Task: estimate the SevenNet-0 (machine-learned potential) result for cubic CoFeBeSi (space group F-43m).
Answer: volume per atom 10 Å3/atom

Q: What does DFT-PBE give for MgPtHgSi (space group P63mc)?
A: The volume per atom is 18 Å3/atom.

Q: What does PET-OMat-S (machine-learned potential) give for tetragonal ordered ZnS₀.₅Se₀.₅ (space group P-4m2)?
A: The volume per atom is 22 Å3/atom.

Task: estimate the DFT-PBEsol result for tetragonal ordered BTa₀.₅Nb₀.₅O₄ (space group I-4m2) (1/1 superlattice).
Answer: volume per atom 9 Å3/atom

Q: What does DFT-PBE give for tetragonal Ga₂Pd₂La (space group P4/nmm)?
A: The volume per atom is 20 Å3/atom.

Q: What does DFT (LDA) give for Ti4Al2BiSb (space group Pmm2) (2 + 2 superlattice)?
A: The volume per atom is 17 Å3/atom.

Q: What does Stillinger-Weber (force field) give for trigonal ordered ZnSe₀.₂₅S₀.₂₅Te₀.₅ (space group P3m1) (1/1 superlattice)?
A: The volume per atom is 25 Å3/atom.

Task: estimate the PET-OMAD-S (machine-learned potential) result for KGeSb (space group P63mc).
Answer: volume per atom 31 Å3/atom

Task: estimate the DFT-PBEsol result for CdAs2 (space group I4122).
Answer: volume per atom 25 Å3/atom

Q: What does DFT-PBE give for ZrTiN2 (space group P-6m2) (1 + 1 superlattice)?
A: The volume per atom is 11 Å3/atom.

Task: estimate the PET-OMat-S (machine-learned potential) result for tetragonal ordered Cd₀.₅Hg₀.₅O (space group P4/mmm) (3/3 superlattice).
Answer: volume per atom 14 Å3/atom
In the lab, Cd0.5Hg0.5O (C2/m) shows a volume of 15.04 Å³/atom (diffraction).

Task: estimate the PET-OMAD-S (machine-learned potential) result for tetragonal ordered Si₀.₅Ge₀.₅O₂ (space group P-42₁m) (2/2 superlattice).
Answer: volume per atom 9 Å3/atom

Q: What does GFN1-xTB (tight binding) give for monoclinic Ga₃P₂As (space group Cm)?
A: The volume per atom is 23 Å3/atom.

Task: estimate the DFT-PBEsol result for hexagonal gallium mononitride.
Answer: volume per atom 11 Å3/atom
Experimentally, it has a volume of 11.52 Å³/atom (diffraction).

Task: estimate the DFT-PBE result for Mo6AlIr (space group P-4m2) (2 + 2 superlattice).
Answer: volume per atom 15 Å3/atom

Q: What does MEAM (force field) give for orthorhombic Co₃Fe (space group Pmm2)?
A: The volume per atom is 11 Å3/atom.

Q: What does PET-MAD-S 1.6 (machine-learned potential) give for orthorhombic Ti₄Si₂PbGe (space group Pmmm) (1/1 superlattice) (remark: doubtful: the cell's symmetry or starting geometry may have kept it from a lower structure)?
A: The volume per atom is 17 Å3/atom.

Q: What does SevenNet-0 (machine-learned potential) give for orthorhombic ordered Ta₀.₅Nb₀.₅As₀.₅P₀.₅ (space group Pmm2) (2/2 superlattice)?
A: The volume per atom is 17 Å3/atom.

Task: estimate the DFT-PBEsol result for hexagonal Au₃Li (space group P6₃/mmc).
Answer: volume per atom 16 Å3/atom
As measured, Au3Li (Pm-3m) has a volume of 15.68 Å³/atom (diffraction).

Q: What does optB86b-vdW give for zinc blende indium monoantimonide?
A: The volume per atom is 36 Å3/atom.
Measurements on InSb (F-43m) find a volume of 34.12 Å³/atom (diffraction).

Task: estimate the DFT-PBE result for trigonal ordered PbSi₀.₅Ge₀.₅C₂ (space group P3m1) (2/2 superlattice).
Answer: volume per atom 15 Å3/atom

Q: What does SevenNet-l3i5 (machine-learned potential) give for Ni2MnFe (space group P-6m2) (1 + 1 superlattice)?
A: The volume per atom is 11 Å3/atom.

Task: estimate the DFT-PBEsol result for orthorhombic Ni₂CrMnAs₂ (space group Pmm2) (1/1 superlattice).
Answer: volume per atom 13 Å3/atom

Task: estimate the GFN1-xTB (tight binding) result for hexagonal ordered W₀.₅Mo₀.₅S₂ (space group P-6m2) (remark: doubtful: it relaxed to a cell whose proportions differ from the given one's by over 8%).
Answer: volume per atom 17 Å3/atom

Task: estimate the PET-MAD-S 1.6 (machine-learned potential) result for cubic Nb₆InMg (space group Pm-3) (1/1 superlattice).
Answer: volume per atom 19 Å3/atom

Task: estimate the rigid-ion Morse (force field) result for BaSrTi2O6 (space group Fm-3m) (1 + 1 superlattice).
Answer: volume per atom 12 Å3/atom

Q: What does DFT-PBE give for cubic MgCuBe₄ (space group F-43m)?
A: The volume per atom is 10 Å3/atom.

Q: What does LAK give for tetragonal PbSn (space group P4/mmm) (1/1 superlattice)?
A: The volume per atom is 32 Å3/atom.

Task: estimate the DFT-PBEsol result for In4AsPSb2 (space group Pc) (2 + 2 superlattice).
Answer: volume per atom 31 Å3/atom

Task: estimate the DFT-PBEsol result for trigonal WTiC (space group P3m1).
Answer: volume per atom 12 Å3/atom

Task: estimate the PBE+D3(BJ) result for NbMoSe2S2 (space group P3m1) (4 + 4 superlattice).
Answer: volume per atom 19 Å3/atom

Q: What does DFT-PBEsol give for monoclinic InNiCuSb (space group P2₁) (2/2 superlattice)?
A: The volume per atom is 17 Å3/atom.